First-principles data

With r2SCAN+rVV10, we obtain for Ni2MoS5 (space group P6_3/mmc, #194) a volume per atom of 16 Å^3/atom.
Calculations on Mo5Si3C (space group P63/mcm) with DFT-r2SCAN yield a total magnetic moment per atom of 0.0 μB/atom.
Calculations on PdScTe3 (space group Cm, #8) with r2SCAN+rVV10 yield a volume per atom of 27 Å^3/atom.
With an optimally tuned hybrid with spin-orbit coupling, we obtain for orthorhombic perovskite strontium metaplumbate a calculated band-gap energy of 1.7 eV. In experiments on it, the band gap is 1.76 eV (optical).
Calculations on Sr2Ga2Te5 (space group C2/c, #15) with the learned potential PET-MAD, at its own relaxed structure and not DFT's yield a volume V after geometry optimisation with a machine-learned force field of 36.20 Å^3/atom, a MLIP formation energy (MLIP-relaxed structures) of -1.085 eV atom⁻¹ and an energy relative to competing phases from a machine-learning potential at its own optimized geometries of 83 meV per atom.
With DFT-r2SCAN, we obtain for KOsBeH7 (space group C2, #5) a density of 3.23 g/cc, an energy relative to the most stable decomposition products of -31 meV per atom and a cohesion energy of 3.13 eV atom⁻¹.
Calculations on orthorhombic Bi2Se3 (space group Pnma) with r2SCAN+D4 yield an enthalpy of formation of -0.4 eV atom⁻¹. Experimentally, Bi2Se3 (R-3m) has a formation enthalpy of -33.45 kcal/mol (298 K, thermochemical measurement).
Calculations on ordered Ga0.5Al1.5O3 (space group P-1, #2) with the RPA on the volume (on r2SCAN's orbitals) yield a RPA atomic volume of 9.67 Å^3/atom.
With DFT-HSE06, we obtain for CsEu2F7 (space group C2/m, #12) a calculated smallest direct gap of 5.09 eV.
Calculations on PmUSn3 (space group Pmmn, #59) with DFT-r2SCAN yield a density of 8.81 g/cc, an energy relative to the most stable decomposition products of 8 meV per atom and a Fermi-level density of states of 0.55 per eV per atom.
With r2SCAN+rVV10, we obtain for LaYSiS5 (space group Pmc2_1, #26) an enthalpy of formation of -1.7 eV atom⁻¹.
With DFT-r2SCAN, we obtain for Mg4ScPS4 (space group Cm, #8) an enthalpy of formation of -1.6 eV atom⁻¹.
With r2SCAN+DMFT at 600 K with a fixed double counting, paramagnetic, we obtain for TiVCrC (space group P4/nmm, #129) (double counting: fixed, bands: r2scan, kelvin: 600) an energy gap from paramagnetic DMFT of 0.0 eV, a DMFT mass enhancement of 1.31, an electronic specific heat coefficient γ per formula unit from dynamical mean-field theory of 14.1 mJ/(mol K²), a largest dynamically screened local magnetic moment along a single axis in the paramagnetic phase (DMFT) of 0.48 Bohr magnetons and a largest instantaneous local magnetic moment along one axis from DMFT of 2.03 Bohr magnetons.
With DFT-r2SCAN, we obtain for MnPd4H (space group Cmmm, #65) a density of 10.36 g/cc, an energy relative to the most stable decomposition products of 5 meV per atom, a cohesion energy of 3.94 eV atom⁻¹ and a Fermi-level density of states of 0.52 per eV per atom.
With r2SCAN+rVV10, we obtain for ZnCrTiSe3S (space group Pmm2, #25) an enthalpy of formation of -1.1 eV atom⁻¹.
Calculations on MgNiAs (space group Pnma, #62) with DFT-r2SCAN yield a volume per atom of 15 Å^3/atom.
Calculations on the (100) surface of LaMnSbTe (space group P4/nmm, #129) with r2SCAN+rVV10 yield a surface formation energy of 0.8 J m⁻².
With DFT-r2SCAN, we obtain for BeGa2SiN4 (space group Pna2_1, #33) a volume per atom of 10 Å^3/atom.
Calculations on HfSn3 (space group Pm-3m, #221) with DFT-r2SCAN yield a volume per atom of 24 Å^3/atom.
Calculations on Mn3WN4 (space group P-43m, #215) with DFT-r2SCAN yield an energy lowering from the trial's own spin structure to the most stable one found, whether collinear or non-collinear of 34.0 meV per magnetic atom, an energy lowering due to spin noncollinearity with the structure frozen of 23.8 meV per magnetic atom, an angle between the nearest non-collinear spins of 135 °, a noncollinear (NCL) energy gain ΔE vs. the lowest collinear (CL) state of 15.3 meV per magnetic atom, a noncoplanar stabilization energy relative to the most stable coplanar or collinear spin configuration of 0.0 meV per magnetic atom and a ΔE = E(FM) − E(lowest order, noncollinear included) of 414 meV per magnetic atom.
Calculations on CoTi2Te5 (space group P-3m1, #164) with r2SCAN+rVV10 yield a maximum on-site magnetic moment of 1.90 Bohr magnetons, a magnetic polarization J of 0.06 T and a magnitude of the spin polarization at the Fermi level of 2 %.
With DFT-r2SCAN, we obtain for Mn4GaGe3 (space group R3, #146) an energy relative to the most stable decomposition products of 90 meV per atom and a Fermi-level density of states of 0.56 per eV per atom.
Calculations on CuGa3P2S2 (space group P-4m2, #115) with r2SCAN+rVV10 yield a volume per atom of 19 Å^3/atom.
Calculations on Zr3V3C (space group Fd-3m, #227) with DFT-PBEsol yield a total magnetic moment per atom of 0.0 μB/atom.
With r2SCAN, at 300 K with vibrations, we obtain for CoNiB (space group P4/mbm, #127) a r2SCAN volume at 300 K including vibrational effects of 8.69 Å^3/atom.
Calculations on Zn2VN3 (space group Cmc2_1, #36) with DFT-r2SCAN yield a density of 5.40 g/cc, an energy relative to the most stable decomposition products of -125 meV per atom and a cohesion energy of 4.26 eV atom⁻¹.
Calculations on Au2WSiTe5 (space group P-1, #2) with r2SCAN+rVV10 yield a calculated band-gap energy of 0.0 eV.
Calculations on MgV2O5 (space group Cmcm, #63) with DFT-r2SCAN yield a shear modulus of 41 GPa and a Young modulus of 110 GPa.
With DFT-r2SCAN, we obtain for Hf4O5H6 (space group P2_1/m, #11) a total magnetic moment per atom of 0.0 μB/atom.
Calculations on InWO (space group R-3m, #166) with DFT-r2SCAN yield an enthalpy of formation of -0.9 eV atom⁻¹.
Calculations on LaRh4Si4 (space group I4/m, #87) with DFT-r2SCAN yield an enthalpy of formation of -0.8 eV atom⁻¹.
Calculations on Ba3Sn3N4 (space group I4mm, #107) with DFT-r2SCAN yield a total magnetic moment per atom of 0.0 μB/atom.